Simulation summary

According to DFT-HSE06, monoclinic TlSr2RuO6 (space group P2_1/c, monoclinic) has a calculated Eg of 2.09 eV.

According to DD-r2SCANH with spin-orbit coupling, Cd3ZnTe4 (space group I-42m) has a calculated Eg of 1.68 eV.

According to r2SCAN+U, orthorhombic CuMnVO4 (space group Cmcm, orthorhombic) has a volume per atom of 11.6 Å^3/atom. In experiments on it, the volume is 11.67 Å³/atom (293 K, diffraction).

At the DFT-r2SCAN level, a helium interstitial in monoclinic YCo3O6 (space group C2/m, monoclinic) shows a single-atom helium binding energy in the host of -0.57 eV, a volume occupied by a single inserted He atom of 2.3 Å³ and a change in total magnetic moment of the cell on adding one He atom of 0.00 Bohr magnetons.